Calculated properties

1. CrReO4 (space group C2/m): GGA-PBE largest atomic moment 2.08 μB, magnetisation 0.00 T, size of the spin polarisation at Fermi level 0.0 %, lead of parallel spins over the best other order -51 meV per magnetic atom [experiment: ordered moment 1.91 μB (for Cr, 2 K, neutron powder diffraction)]
2. KPbTaTcO6 (space group F-43m, no. 216): r²SCAN largest atomic moment 1.59 μB, magnetisation 0.00 T, lead of parallel spins over the best other order -114 meV per magnetic atom
3. AgC (space group P-6m2, no. 187): r²SCAN density 5.21 g/cm³, energy above competing phases 923 meV/atom, cohesive energy 4.32 eV/atom
4. K2CoH7 (space group P3m1, no. 156): r²SCAN net magnetic moment 0.0 μB per atom
5. lithium manganese(III,IV) oxide (space group Imma, no. 74): r2SCAN+U density 4.26 g/cm³, energy above competing phases 3 meV/atom [experiment: LiMn2O4 (Fd-3m): density 4210 kg/m³ (298 K)]
6. LuZrNS2 (space group P21/c, no. 14): HSE formation energy -2.0 eV per atom
7. scheelite-type silver(I) perrhenate: r2SCANh net magnetic moment 0.0 μB per atom
8. Na3VO4 (space group Pmn21): HSE computed least direct gap 5.82 eV